WC-type molybdenum phosphide was studied in vdW-DF-C09, where its calculated bandgap equals 0.00 eV. In experiments on it, the band gap is 0 eV (a metal, no gap).
Within rSCAN, CaZn₂P₂ [P-3m1, #164] (at 10 gigapascals) is found to have a calculated bandgap of 0.97 eV.
Within GW (G0W0@PBE), ordered Cd₀.₅Zn₀.₅S [P-4m2, #115] (at 1 gigapascals) is found to have a calculated bandgap of 2.44 eV.
Within WC, SrZn5 [P6/mmm] is found to have a calculated bandgap of 0.00 eV.
Within HSE06+D3(BJ), CdBeSSe [P3m1, #156] is found to have a calculated bandgap of 2.04 eV.
Within r2SCAN, W3Mo [Pm-3m] is found to have a calculated bandgap of 0.00 eV.
Within HSE06@PBE, CaMgGe [F-43m, #216] is found to have a calculated bandgap of 1.11 eV.
Na₄BrF₃ [Pm-3m, #221] was studied in HSE06@PBE, where its calculated bandgap equals 6.88 eV.
MgZnO2 [P-6m2] was studied in GW (G0W0@PBE), where its calculated bandgap equals 3.01 eV. Experimentally, Mg0.5Zn0.5O (alloy) has a band gap of 4.5 eV (film, metastable solid solution).
titanium orthosilicate [I-4m2, #119] (uniaxial strain ε = -1.2% along [110]) was studied in HSE06, where its calculated bandgap equals 3.62 eV.
cubic BAs [F-43m] (+0.75% biaxial strain in the (001) plane) was studied in PBEsol, where its calculated bandgap equals 0.93 eV. In experiments on unstrained BAs (zincblende, F-43m), the band gap is 1.82 eV.
TlYSe₂ [I4/mcm, #140] was studied in LDA, where its calculated bandgap equals 1.30 eV.
Within HSE06@PBE, rhombohedral lanthanum aluminate [R-3c, #167] (at 2 gigapascals) is found to have a calculated bandgap of 5.90 eV. Experiment gives LaAlO3 (perovskite, R-3c) at ambient pressure a band gap of 5.6 eV.
PbCN2 [R-3m] (on the lattice of CaCN2) was studied in PBE0@PBE, where its calculated bandgap equals 1.85 eV.
CuAu-ordered Ga₀.₅Al₀.₅As was studied in GW (G0W0@PBE), where its calculated bandgap equals 1.78 eV.
cuprous oxide [Pn-3m, #224] (+0.5% equibiaxial strain in (001)) was studied in RPBE, where its calculated bandgap equals 0.57 eV. Measurements on unstrained Cu2O (cuprite, Pn-3m) find a band gap of 2.0 eV.
Within r2SCAN, TlBiSe2 [R-3m] is found to have a calculated bandgap of 0.40 eV.
rock-salt SrTe [Fm-3m] (at 4 GPa) was studied in PBE+D3, where its calculated bandgap equals 1.44 eV. As measured, SrTe (Fm-3m) at ambient pressure has a smallest direct gap of 3.6 eV (optical spectroscopy).
beta-magnesium silicide ((110)-plane biaxial strain: +1%, cell clamped out of plane) was studied in HSE06, where its calculated bandgap equals 0.57 eV. Measurements on unstrained Mg2Si (Fm-3m) find a band gap of 0.77 eV (extrapolated to 0 K).
Ti₂CuAl [I4/mmm, #139] was studied in LDA, where its calculated bandgap equals 0.00 eV.
Within HSE06@PBE, PbZn2S2Se [I-4m2] (on the lattice of CdZn2S2Se) is found to have a calculated bandgap of 1.42 eV.
hexagonal indium nitride was studied in PBE0, where its calculated bandgap equals 1.27 eV. When InN (P63mc) is measured, the band gap is 0.69 eV (wurtzite, 298 K).
Within HSE06@PBE, rock-salt calcium oxide (+3% strain along [001], no Poisson relaxation) is found to have a calculated bandgap of 5.57 eV. When unstrained CaO (Fm-3m) is measured, the optical gap is 6.9 eV (at an unstated temperature).
Within HSE06, SrSb [P-62m, #189] is found to have a calculated bandgap of 0.00 eV.
Within PBEsol, defect chalcopyrite zinc gallium selenide [I-4, #82] is found to have a calculated bandgap of 1.45 eV. As measured, it has a band gap of 2.2 eV (defect chalcopyrite, 298 K, approximate).
Within LDA, ruthenium aluminide [P2₁3, #198] (lattice fixed to that of PtAl) is found to have a calculated bandgap of 0.00 eV. As measured, unstrained RuAl (Pm-3m) has a band gap of 0 eV (metallic, no gap).
Within r2SCAN, AgAl₃ [P6₃/mmc, #194] (lattice fixed to that of IrAl₃) is found to have a calculated bandgap of 0.00 eV.
Within HSE06@PBE, Ruddlesden-Popper Ba2SnO4 [I4/mmm] is found to have a calculated bandgap of 4.34 eV.
Within PBEsol, ordered Ge₀.₂₅Si₀.₇₅ [P-4m2, #115] is found to have a calculated bandgap of 0.24 eV.
Within HSEsol, YScInN₃ [I4mm, #107] is found to have a calculated bandgap of 1.63 eV.
Within PBEsol, InBN2 [P-4m2] (-1% biaxial strain in the (001) plane) is found to have a calculated bandgap of 0.75 eV.
zinc-blende gallium antimonide [F-43m, #216] was studied in PBEsol+D3 (remark: doubtful: so small a gap may close between the k-points), where its calculated bandgap equals 0.02 eV. Measurements on it find a band gap of 0.81 eV (zincblende, 4 K).